[vdW-DF-cx] 3R-copper(I) chromite: shear modulus of a randomly oriented polycrystal = 50.0 GPa, E_iso = 136 GPa, ν (polycrystalline) = 0.356, elastic stiffness coefficient c11 = 190 GPa, elastic stiffness coefficient c12 = 77.3 GPa, elastic stiffness coefficient c13 = 152 GPa [measured: C11 242 GPa (experimental value quoted from Aktas et al.)]
[OFR2] VCo3 [P63/mmc]: spin magnetic moment μ_S on the vanadium atom = 0.00 Bohr magnetons, spin magnetic moment μ_S on the cobalt atom = 0.00 Bohr magnetons
[RPBE] L12 FeNi3 [Pm-3m]: lattice parameter a = 3.579 angstrom [measured: a = 3.552 Å (ordered Cu3Au type)]
[DFT (r2SCAN)] scheelite-type calcium molybdenum oxide [I4₁/a]: volume = 13 Å3/atom [measured: volume 12.99 Å³/atom (298 K, diffraction)]
[vdW-DF3-opt2] Au₃Hf [Pmmn]: volume = 18 Å3/atom
[revTPSS] PbB₄O₇ (lead tetraborate) [Pmn2₁]: lattice parameter a = 10.865 angstrom, lattice constant b = 4.468 angstrom, c = 4.255 angstrom [measured: a = 10.86, b = 4.463, c = 4.251 Å (293 K, diffraction, on the paper's own axes)]
[vdW-DF-cx] Ca3Ga3TaSi2O14 [P321]: volume = 12 Å3/atom [measured: volume 12.35 Å³/atom (diffraction)]
[RPA] atokite (SnPd₃), with r2SCAN cell and atomic positions: cohesive energy (E_c) = 4.08 eV per atom